wurtzite AlN with substitutional Ti (4.17% of cations) and substitutional C (4.17% of anions), zero stress, one Al46Ti2C2N46 special quasirandom structure (SQS) by hybrid DFT (HSE06) (remark: not checked against measurements) → a-axis length 3.123 angstrom, c-axis length 4.966 angstrom
B32 LiZn by DFT-PBEsol → unit cell dimension a 6.056 angstrom; vs expt.: a = 6.221 Å
halite-structured Al0.67Sc0.33N with a cation-site Mg occupancy of 12.5% and compensating nitrogen vacancies making up 4.17% of the N sublattice, zero stress, one Al26Sc16Mg6N46 special quasirandom structure (SQS) by DFT-PBEsol (remark: not checked against measurements) → a-axis length 4.259 angstrom
Sn-substituted Pca2₁ HfO2, 12.5% of cation sites, zero stress, one Hf28Sn4O64 special quasirandom structure (SQS) by DFT-PBEsol (remark: not checked against measurements) → a-axis length 5.242 angstrom, lattice constant b 5.016 angstrom, c-axis length 5.050 angstrom
wurtzite AlN with substitutional Be (8.33% of cations) and substitutional O (8.33% of anions), zero stress, one Al44Be4N44O4 special quasirandom structure (SQS) by hybrid DFT (HSE06) (remark: not checked against measurements) → a-axis length 3.093 angstrom, c-axis length 4.923 angstrom
zinc blende AlN with Gd on 8.33% of the cation sites, stress-free, one quasi-random Al44Gd4N48 cell by DFT (r2SCAN) (remark: not checked against measurements) → a-axis length 4.449 angstrom
TiO2 (rutile), (111) film clamped to the lattice of SnO2, space group Cc, the ideal rutile cell's axes a ≤ b by DFT (LDA) (remark: not checked against measurements) → unit-cell dimension a 4.716 angstrom, lattice parameter b 4.716 angstrom, cell length c 2.926 angstrom, volume per formula unit 32.42 Å³, maximum angular distortion of the unit cell from 90° 3.5 °
AlB2-type TaB2 by RPBE → unit cell dimension a 3.115 angstrom, unit cell dimension c 3.339 angstrom; vs expt.: a = 3.098, c = 3.227 Å (AlB2 type)
zinc blende Al0.75Sc0.25N with Ti on 12.5% of the cation sites and compensating vacancies on 4.17% of the cation sites, stress-free, one quasi-random Al28Sc12Ti6N48 cell by DFT (r2SCAN) (remark: not checked against measurements) → a-axis length 4.542 angstrom
anti-CdI2-type Ti2O by RPBE → unit cell dimension a 2.998 angstrom, unit cell dimension c 4.858 angstrom; vs expt.: a = 2.959, c = 4.845 Å (hexagonal)
perovskite cell of 4 SrTiO3 units with 1 of its titanium atoms replaced by hafnium, (001)-oriented film fully strained on SrVO3, P4 symmetry, pseudocubic axes a ≤ b by r2SCAN+rVV10 (remark: not checked against measurements; for one orientation of the dopants) → unit-cell dimension a 3.818 angstrom, lattice parameter b 3.818 angstrom, cell length c 4.081 angstrom, volume per formula unit 59.49 Å³, average cation–anion–cation bond angle between linked octahedra 166.4 °
cubic antiperovskite Ca3AuN by DFT (r2SCAN) → unit cell dimension a 4.805 angstrom; vs expt.: a = 4.822 Å (diffraction)
wurtzite GaN with La on 8.33% of the cation sites, (0001) film at +1% biaxial strain, one quasi-random Ga44La4N48 cell by DFT (r2SCAN) (remark: not checked against measurements) → a-axis length 3.289 angstrom, c-axis length 5.229 angstrom
beta-MgPd3 by DFT-PBEsol → unit cell dimension a 3.906 angstrom
CaPtP (space group Pmc21), axes a < c < b by DFT (r2SCAN) → unit cell dimension a 4.354 angstrom, lattice parameter b 8.323 angstrom, unit cell dimension c 6.532 angstrom
layered hexagonal phase of AlN with a lanthanum cation fraction of 25%, constrained to stay flat, zero stress, one Al36La12N48 special quasirandom structure (SQS) by r2SCAN+rVV10 (remark: not checked against measurements) → a-axis length 3.510 angstrom, c-axis length 4.686 angstrom
β-Mo2N by DFT-PBEsol (remark: the lattice has imaginary phonons at 295 K in one or more functionals) → unit cell dimension a 4.2139 angstrom, unit cell dimension c 7.953 angstrom; vs expt.: a = 4.21, c = 8.06 Å (tetragonal)
polar orthorhombic (space group No. 29) ZrO2 co-substituted with Gd (6.25% of cation sites) and Si (3.12% of cation sites) plus compensating O-site vacancies (1.56% of O sites), zero stress, one Zr29Gd2SiO63 special quasirandom structure (SQS) by DFT-PBEsol (remark: not checked against measurements) → a-axis length 5.259 angstrom, lattice constant b 5.072 angstrom, c-axis length 5.096 angstrom
(Ca, Ti)-codoped w-GaN with Ca on 16.7% and Ti on 16.7% of cation sites, (0001) growth plane, 0% biaxial strain, disorder represented by a single quasi-random Ga32Ca8Ti8N48 supercell by r2SCAN+rVV10 (remark: not checked against measurements) → a-axis length 3.300 angstrom, c-axis length 5.244 angstrom
La3Tl5 (space group Cmcm), b is the shortest and c the longest lattice vector by DFT (r2SCAN) → unit cell dimension a 10.546 angstrom, lattice parameter b 8.516 angstrom, unit cell dimension c 10.758 angstrom
wurtzite-type GaN with gadolinium substituted on 16.7% of the cation sites, (0001) growth plane, -2% biaxial strain, disorder represented by a single quasi-random Ga40Gd8N48 supercell by DFT-PBEsol (remark: not checked against measurements) → a-axis length 3.227 angstrom, c-axis length 5.354 angstrom
wurtzite-type AlN with chromium substituted on 41.7% of the cation sites, zero stress, one Al28Cr20N48 special quasirandom structure (SQS) by DFT-PBEsol (remark: not checked against measurements; an electronic state is unsure) → a-axis length 3.139 angstrom, c-axis length 4.967 angstrom
layered hexagonal AlN alloyed with Mg and V (4.17% and 2.08% of the cation sublattice, respectively), flat layers imposed, zero stress, one Al45Mg2VN48 special quasirandom structure (SQS) by DFT (r2SCAN) (remark: not checked against measurements) → a-axis length 3.303 angstrom, c-axis length 4.152 angstrom
wurtzite-type AlN with chromium substituted on 25% of the cation sites, zero stress, one Al36Cr12N48 special quasirandom structure (SQS) by DFT-PBEsol (remark: not checked against measurements) → a-axis length 3.140 angstrom, c-axis length 4.983 angstrom
sphalerite-type GaN with Ca and Si occupying 12.5% and 12.5% of the cation sublattice, respectively, zero stress, one Ga36Ca6Si6N48 special quasirandom structure (SQS) by DFT (LDA) (remark: not checked against measurements) → a-axis length 4.499 angstrom
rs-AlN with 16.7 cation% Cr, zero stress, one Al40Cr8N48 special quasirandom structure (SQS) by DFT (LDA) (remark: not checked against measurements; an electronic state is unsure) → a-axis length 4.025 angstrom
layered hexagonal AlN alloyed with Mg and Ta (25% and 12.5% of the cation sublattice, respectively), flat layers imposed, zero stress, one Al30Mg12Ta6N48 special quasirandom structure (SQS) by DFT (r2SCAN) (remark: not checked against measurements) → a-axis length 3.409 angstrom, c-axis length 4.230 angstrom
anatase polymorph of TiO2 with 1 Be and 2 Sb incorporated substitutionally at Ti sites for every 8 formula units, energetically preferred among sampled configurations, mechanically free, P1 structure, axes a ≤ b of the anatase parent cell by r2SCAN+rVV10 (remark: not checked against measurements) → unit-cell dimension a 3.811 angstrom, lattice parameter b 3.813 angstrom, cell length c 9.649 angstrom, volume per formula unit 35.04 Å³, maximum angular distortion of the unit cell from 90° 0.8 °
perovskite-phase SrZrO3, (001)-oriented film under -1% biaxial strain, space group P21/m, pseudocubic setting with a ≤ b by DFT (LDA) (remark: not checked against measurements) → unit-cell dimension a 4.015 angstrom, lattice parameter b 4.015 angstrom, cell length c 4.088 angstrom, volume per formula unit 65.88 Å³, average cation–anion–cation bond angle between linked octahedra 153.7 °, maximum angular distortion of the unit cell from 90° 0.5 °
anatase polymorph of TiO2 with 1 In and 1 Sb incorporated substitutionally at Ti sites for every 8 formula units, energetically preferred among sampled configurations, mechanically free, P1 structure, axes a ≤ b of the anatase parent cell by DFT (LDA) (remark: not checked against measurements) → unit-cell dimension a 3.774 angstrom, lattice parameter b 3.797 angstrom, cell length c 9.805 angstrom, volume per formula unit 35.13 Å³, maximum angular distortion of the unit cell from 90° 0.1 °
Ca4Rh3H12 (space group Im-3m) by DFT (r2SCAN) → unit cell dimension a 7.259 angstrom
wurtzite-type ZnO with magnesium substituted on 16.7% of the cation sites, (0001) growth plane, +1% biaxial strain, disorder represented by a single quasi-random Zn40Mg8O48 supercell by DFT (r2SCAN) (remark: not checked against measurements) → a-axis length 3.273 angstrom, c-axis length 5.137 angstrom